Simulation summary

Calculations on monoclinic Hg2ZnTe3 in C2, monoclinic with DFT (LDA) yield an electron effective mass of 0.23 m_e.
With PET-OMat-S (machine-learned potential), we obtain for CoAl2O4 in Fd-3m (+3.6% biaxial strain in the (001) plane) (remark: without LO-TO splitting) a highest zone-center phonon of 713 cm-1. Experiment gives unstrained CoAl2O4 (Fd-3m) a highest zone-centre phonon of 751 cm⁻¹ (powder, Raman).
Calculations on cubic Ba2SnTiO6 in Fm-3m, cubic with DFT (PBE) yield a static dielectric constant of 37.0.
Calculations on rhombohedral ScAlCO in R-3m, rhombohedral with DFT (PBEsol) yield a volume of 11.5 Å³/atom. In the lab, it shows a volume of 11.55 Å³/atom (293 K, diffraction).
Calculations on Li2PdI6 in I4/mmm with DFT (r2SCAN) (remark: doubtful: the gap is so narrow that the bands may be crossed or inverted) yield a theoretical band gap of 0.06 eV.
With PBEsol+D3(BJ), we obtain for hexagonal Ga2SeS in P6_3mc, hexagonal (biaxially strained by -0.5% in the (0001) plane) an electron effective mass of 0.45 m_e.
With DFT (PBEsol), we obtain for IrSn2 in Fm-3m a volume of 21.3 Å³/atom. Experimentally, it has a volume of 21.22 Å³/atom (diffraction).
Calculations on a 2D sheet of TaAsCl (uniaxial strain εxx = +0.8%, x ∥ shortest lattice vector) with DFT (PBE) (remark: doubtful: the cells may differ in a second way, such as a distortion that only some of them made, so their differences needn't come from the stated change; without LO-TO splitting) yield a highest zone-center phonon of 305 cm-1.
With PET-OMat-S+D3(BJ) (machine-learned potential), we obtain for rhombohedral Al2PAs in R3m, rhombohedral a formation energy of -0.49 eV/atom.
Calculations on monoclinic TaHfSe4 in P2/m, monoclinic with PBE+D3(BJ) yield a volume of 22.3 Å³/atom.
With DFT (r2SCAN), we obtain for Zn2HfSnO6 in R3 (remark: doubtful: it includes the strain energy of another functional's geometry) a formation energy of -2.29 eV/atom.
Calculations on Li2V3TeO8 in P63mc with PBE+U yield a magnetic moment of 0.00 μB/atom.
With DFT (PBEsol), we obtain for tetragonal GeSb2Te4 in I-4m2, tetragonal a volume of 30.7 Å³/atom.
Calculations on rhombohedral IrCo in R-3m, rhombohedral (uniaxial [11-20] strain of +0.8%) with AM05 (remark: not the ground state) yield a density of states within about 0.2 eV of the Fermi level of 1.383 states/eV per atom, a mean Fermi velocity of 3.976 10⁵ m/s, a spin polarisation near the Fermi level of -6.15 %, a largest spin moment on one atom of 1.311 μB, an energy relative to the unstrained cell of 1.191 meV/atom and a uniaxial stress, positive in tension of 3.852 GPa.
Calculations on orthorhombic Si3Ge2Sn in Imm2, orthorhombic (biaxially strained by +0.5% in the (001) plane) with HSE06@PBE yield a theoretical band gap of 0.76 eV.
With DFT (PBE), we obtain for trigonal LaYO3 in P3m1, trigonal (biaxially strained by +2.25% in the (10-10) plane) a lattice constant c of 6.184 Å, a density of 5.913 g/cm³, a mean distance to the nearest neighbour of 2.320 Å, a shortest distance from La to its first shell of neighbours of 2.348 Å, a longest distance from La to its first shell of neighbours of 2.667 Å and a strain normal to the (10-10) plane of -2.624 %.
Calculations on monoclinic GeSiO4 in C2, monoclinic with DFT (PBE) yield a lattice constant a of 5.046 Å, a lattice constant b of 8.984 Å, a lattice constant c of 8.544 Å, a density of 2.826 g/cm³, a mean distance to the nearest neighbour of 1.658 Å and a β of the conventional cell of 91.40 °.
Calculations on Ba3ScFeO6 in R-3c with DFT (r2SCAN) yield a magnetic moment of 0.00 μB/atom.
With DFT (LDA), we obtain for rhombohedral AlAg in R-3m, rhombohedral a volume of 15.6 Å³/atom.
With PET-OMat-S (machine-learned potential), we obtain for monoclinic PtNi3Ge4 in Pm, monoclinic (biaxially strained by -0.5% in the (100) plane) a volume of 14.5 Å³/atom.
Calculations on Hf2Ag in I4/mmm (-1.5% biaxial strain in the (001) plane) with DFT (PBEsol) (remark: doubtful: differences from other cells or methods may come from unequal k-meshes, smearings or other settings) yield a lowest optical phonon at the zone centre (negative if imaginary) of 108.4 cm⁻¹.
With DFT (PBE), we obtain for tetragonal ScAlN2 in P4/mmm, tetragonal (+2% biaxial strain in (001), no Poisson relaxation) a mean distance to the nearest neighbour of 2.176 Å, a shortest distance from Sc to its first shell of neighbours of 2.176 Å and a longest distance from Sc to its first shell of neighbours of 2.209 Å.
With hybrid DFT (HSE06), we obtain for a sheet of Mn2AsPS6 (+3% biaxial strain in its plane) a largest spin moment on one atom of 4.280 μB.
Calculations on hexagonal MoNbS4 in P-6m2, hexagonal (biaxially strained by +2.4% in the (0001) plane) with rev-vdW-DF2 yield a density of states within about 0.2 eV of the Fermi level of 0.478 states/eV per atom, an energy relative to the unstrained cell of 16.64 meV/atom and a mean in-plane stress, positive in tension of 5.590 GPa.